r2SCAN+rVV10 run on β-NaS finished: V/N = 21 Å3/atom [experimental value: NaS (R-3m): volume 26.23 Å³/atom (diffraction)]
r²SCAN run on Cs2LiVO4 (Cmc21, No. 36) finished: V/N = 19 Å3/atom [experimental value: volume 19.02 Å³/atom (diffraction)]
r²SCAN run on BeSiF6 (Imm2, No. 44) finished: V/N = 11 Å3/atom
GGA-PBE run on Ba2CaGa (Cmcm, No. 63) finished: V/N = 43 Å3/atom
r2SCAN+rVV10 run on ZrBr3 (P63/mcm, No. 193) finished: V/N = 31 Å3/atom
r2SCAN+rVV10 run on Gd3TiBi5 (P63/mcm, No. 193) finished: V/N = 27 Å3/atom
r2SCAN+rVV10 run on K2(BF4)(HF2) (R3m, No. 160) finished: V/N = 14 Å3/atom
r2SCAN+rVV10 run on Sr3Zr2O7 (I4/mmm, No. 139) finished: V/N = 15 Å3/atom
HSE run on TlAlSe2 (I4/mcm, No. 140) finished: V/N = 27 Å3/atom
r²SCAN run on BeAl3ZrO3(BO3)3 (R32, No. 155) finished: V/N = 9 Å3/atom
r²SCAN run on Mg3Ag12Hg3Ga2 (R32, No. 155) finished: V/N = 18 Å3/atom
r²SCAN run on MoAgZn8 (P-3m1, No. 164) finished: V/N = 15 Å3/atom
r2SCAN+rVV10 run on Ca5InSb2 (I4/mcm) finished: V/N = 30 Å3/atom
optB86b-vdW run on CaSeO2 (P-1) finished: V/N = 17 Å3/atom
r²SCAN run on LiCu2TaTe4 (P-42m, No. 111) finished: V/N = 29 Å3/atom
r²SCAN run on BeAl2S4 (I-42m, No. 121) finished: V/N = 19 Å3/atom
r²SCAN run on TcOs3Pt2Be2 (P4mm, No. 99) finished: V/N = 13 Å3/atom
r2SCAN+rVV10 run on LuAl (Pbcm, No. 57) finished: V/N = 22 Å3/atom
GGA-PBE run on CsBa2Au3 (P-3m1) finished: V/N = 34 Å3/atom
r2SCAN+D4 run on trigonal GeSb4Te7 finished: V/N = 32 Å3/atom
r²SCAN run on B2 MgAu (Pm-3m) finished: V/N = 18 Å3/atom [experimental value: volume 17.48 Å³/atom (diffraction)]
r2SCAN+rVV10 run on CsCuBr4 (I4/mcm, No. 140) finished: V/N = 37 Å3/atom
r2SCAN+rVV10 run on BiIn2Se3I (R3m) finished: V/N = 32 Å3/atom
r2SCAN+D4 run on HfAsNBr2 (P21/m, No. 11) finished: V/N = 25 Å3/atom
r²SCAN run on AcNiSn3 (Cmmm) finished: V/N = 26 Å3/atom
r2SCAN+rVV10 run on Sr2PbO3 (Imm2) finished: V/N = 17 Å3/atom
r2SCAN+rVV10 run on NaSc4Se5 (I4/m, No. 87) finished: V/N = 21 Å3/atom
r2SCAN+D4 run on (PCl4)(TeCl5) (P4/n, No. 85) finished: V/N = 29 Å3/atom [experimental value: (PCl4)(TeCl5) (Ima2): volume 28.65 Å³/atom (diffraction)]
r²SCAN run on PrNi2As2 (I4/mmm, No. 139) finished: V/N = 17 Å3/atom
HSE run on RbAuS (Cmcm) finished: V/N = 32 Å3/atom [experimental value: volume 29.63 Å³/atom (diffraction)]
GGA-PBEsol run on Na8S3 (P-3m1, No. 164) finished: V/N = 26 Å3/atom
GGA-PBEsol run on Ca2NiRhH5 (P4/mmm) finished: V/N = 10 Å3/atom